Au5Ni (P4/mmm) | MACE-MPA-0 (machine-learned potential) (remark: without LO-TO splitting) | top optical phonon: 181 cm⁻¹
Ti4CuAg (P4/mmm), fixed Ti4AuAg cell | PBEsol (remark: without LO-TO splitting) | top optical phonon: 273 cm⁻¹
gamma-InSe (R3m), -1% strain applied along the [1-100] axis | rVV10 (remark: without LO-TO splitting) | top optical phonon: 212 cm⁻¹ [experimental value: unstrained InSe (gamma (layered), R3m): highest zone-centre phonon = 227 cm⁻¹ (Raman)]
Ti2GaO (R3m) | PBEsol (remark: without LO-TO splitting) | top optical phonon: 521 cm⁻¹
WMo8 (I4/mmm), +3.6% (100) biaxial strain | r2SCAN (remark: without LO-TO splitting) | top optical phonon: 257 cm⁻¹
ordered Sn0.5Si0.5Se2 (I-4) | PET-OMat-S (machine-learned potential) (remark: without LO-TO splitting) | top optical phonon: 411 cm⁻¹
Nb2Pd (I4/mcm), -2.4% (001) biaxial strain | PBEsol (remark: without LO-TO splitting) | top optical phonon: 291 cm⁻¹
LaLiBi2 (P4/nmm) | HSE06 (remark: without LO-TO splitting) | top optical phonon: 353 cm⁻¹
RbK2H2F (I4/mmm) | r2SCAN (remark: without LO-TO splitting) | top optical phonon: 760 cm⁻¹
MgAgGaSe3 (Cm) | PBEsol (remark: without LO-TO splitting) | top optical phonon: 296 cm⁻¹
ZrSn2S3Se3 (P3m1) | rVV10 (remark: without LO-TO splitting) | top optical phonon: 306 cm⁻¹
PtZnSi (F-43m) | PBEsol (remark: without LO-TO splitting) | top optical phonon: 242 cm⁻¹
MgAg2Al2 (C2/m) | EAM (force field) (remark: doubtful: it relaxed to a cell whose proportions differ from the given one's by over 8%; without LO-TO splitting) | top optical phonon: 250 cm⁻¹
Fr2AgGaF6 (Fm-3m), -0.75% (111) biaxial strain | HSE03 (remark: without LO-TO splitting) | top optical phonon: 499 cm⁻¹
CoB (Pnma), +1.6% biaxial strain in the (001) plane, other dimensions held | MACE-MPA-0 (machine-learned potential) (remark: without LO-TO splitting) | top optical phonon: 610 cm⁻¹
In4BAs4Sb (R3m) | PBEsol (remark: without LO-TO splitting) | top optical phonon: 592 cm⁻¹
SrGa2O4 (Pnma), fixed SrAl2O4 cell | r2SCAN (remark: without LO-TO splitting) | top optical phonon: 699 cm⁻¹
SrRh2B2N (I4/mmm), at 10 gigapascals | optB88-vdW (remark: without LO-TO splitting) | top optical phonon: 1206 cm⁻¹
KMg4Sb3 (R-3m), +1% biaxial strain in the (0001) plane | MACE-MPA-0+D3(BJ) (machine-learned potential) (remark: without LO-TO splitting) | top optical phonon: 289 cm⁻¹
B3As2Sb (Imm2), +1.2% (010) biaxial strain | PBEsol (remark: without LO-TO splitting) | top optical phonon: 671 cm⁻¹
Mo2RhPt (Pmmm) | PET-MAD-S 1.6 (machine-learned potential) (remark: without LO-TO splitting) | top optical phonon: 224 cm⁻¹
Rb2NaRhI4Br2 (C2/m) | r2SCAN (remark: without LO-TO splitting) | top optical phonon: 234 cm⁻¹
CN (Pnnm), -0.5% biaxial strain in the (010) plane | r2SCAN (remark: without LO-TO splitting) | top optical phonon: 1358 cm⁻¹ [experimental value: unstrained CN (Pbca): highest zone-centre phonon = 2340 cm⁻¹ (20 K, Raman spectroscopy)]
HfV2S6 (P-31m) | r²SCAN+D3(BJ) (remark: without LO-TO splitting) | top optical phonon: 361 cm⁻¹
ZrN (P-62m), +2.4% (0001) biaxial strain | PBEsol (remark: without LO-TO splitting) | top optical phonon: 628 cm⁻¹
ScO2 (C2/m), +3% strain applied along the [100] axis | PBEsol (remark: without LO-TO splitting) | top optical phonon: 929 cm⁻¹
MgGa2Ge (P4/mmm) | PET-OMat-S (machine-learned potential) (remark: doubtful: it relaxed to a cell whose proportions differ from the given one's by over 8%; without LO-TO splitting) | top optical phonon: 214 cm⁻¹
LaAuGa6 (P4/mmm) | PET-OMat-S (machine-learned potential) (remark: without LO-TO splitting) | top optical phonon: 241 cm⁻¹
C3H12GaN (R3m) | PET-MAD-S 1.6+D3(BJ) (machine-learned potential) (remark: without LO-TO splitting) | top optical phonon: 3109 cm⁻¹
HfSiO4 (I41/amd), +0.5% uniaxial strain along [001] | PBEsol (remark: without LO-TO splitting) | top optical phonon: 1012 cm⁻¹ [experimental value: unstrained HfSiO4 (I41/amd): highest zone-centre phonon = 1018 cm⁻¹ (Raman spectroscopy)]
Si3GeSn2 (P3m1) | GFN1-xTB (tight binding) (remark: without LO-TO splitting) | top optical phonon: 441 cm⁻¹
Zr2AuAs4 (P-4m2) | PBEsol (remark: without LO-TO splitting) | top optical phonon: 231 cm⁻¹